Calculated properties

Q: What does DFT-PBEsol give for rock-salt SnSe (Fm-3m)?
A: The mean atomic volume is 26.2 Å3/atom.
Measurements on it find a volume of 27.27 Å³/atom (diffraction).

Task: estimate the DFT-PBEsol result for TiC (P63/mmc).
Answer: lattice constant a 3.583 Å, cell parameter along the c axis 4.251 Å, crystal density 4.207 g/cm³, mean nearest-neighbour (NN) spacing 2.069 Å, shortest C–neighbor distance in the first coordination shell 2.069 Å and distance from carbon to the furthest atom in its first coordination sphere 2.126 Å
Experiment gives it a = 3.06 Å (hexagonal martensite, deformation-induced martensite). Experiment gives TiC (fcc, Fm-3m) a density of 4.93 g/cm³.